Experimentally, Si2N2O (Cmc21) has a = 8.871, b = 5.491, c = 4.85 Å (diffraction, on the paper's own axes). When sinoite (disilicon dinitride oxide) is calculated with DFT-r2SCAN, the lattice constant a is 8.888 Å, the lattice constant b is 5.502 Å and the lattice constant c is 4.856 Å.